Simulation summary

- Li2PbCrO4 (I-42m, no. 121): PBEsol (remark: doubtful: the cell is unstable against strain in DFT) second-order elastic constant C44 16.01 GPa, Voigt-Reuss-Hill Poisson ratio ν_VRH 0.378, polycrystalline longitudinal elastic wave velocity vl 4.507 km/s, polycrystalline transverse sound velocity 1.998 km/s, Debye temperature from elastic constants 293.8 K
- CuMnO2 (P-1, no. 2): PBEsol V/N 11.2 Å^3/atom [expt.: CuMnO2 (C2/m): volume 11.38 Å³/atom (diffraction)]
- CaCo3CuB (P6/mmm), +0.75% biaxial strain in the (0001) plane: PBEsol unit cell dimension a 5.030 Å, length of lattice vector c 6.756 Å, crystallographic density Dx 6.534 g cm⁻³, average distance from each atom to its closest neighbor 2.226 Å, d_min(Ca–first shell) 2.866 Å, maximum first-shell bond length around calcium 3.378 Å
- Fr2AsOF5 (I4mm, no. 107), pressure: 4.5 GPa: HSE06 V/N 18.9 Å^3/atom
- Cd4Zn4Se7Te (P3m1, no. 156), +6.75% shear deformation between [11-20] and [0001]: MACE-MPA-0+D3(BJ) (machine-learned potential) E(ε) − E(0) 3.647 meV per atom, shearing stress (τ) 0.610 GPa
- BaMgAgGa2 (F222, no. 22): PET-OMat-S (machine-learned potential) ΔEf -0.30 eV per atom
- 36H-SiC (P3m1, no. 156), [0001] axis strained uniaxially by +1.5%: r²SCAN E(ε) − E(0) 4.025 meV per atom, tension-positive uniaxial stress 8.249 GPa
- BaMn2NP (Cmcm, no. 63): PBEsol (remark: not the ground state) average DOS within approximately ±0.2 eV of the Fermi level 0.764 states/eV per atom, spin polarization near the Fermi level -25.37 %, largest atomic spin magnetic moment 1.322 μB, magnetocrystalline anisotropy per atom (positive favours an easy axis over an easy plane) -0.011 meV per atom, MAE per unit volume (positive for easy-axis anisotropy) -0.116 MJ/m³, μ_orb of the most magnetic element 0.030 μB
- HfFeIr2Co2Ga2 (P-4m2, no. 115): LDA V/N 13.0 Å^3/atom
- AgSi2Sb2As (Cc): PET-OMat-S (machine-learned potential) V/N 26.9 Å^3/atom
- BaCaTi2O6 (Pmm2, no. 25), (100) in-plane biaxial strain of +2.4%: rigid-ion Morse (force field) (remark: doubtful) E(ε) − E(0) 10.22 meV per atom, avg. in-plane stress (+ = tension) 5.439 GPa
- Cs2TeCl4Br2 (I4/mmm, no. 139): PBEsol Debye temperature from elastic constants 130.0 K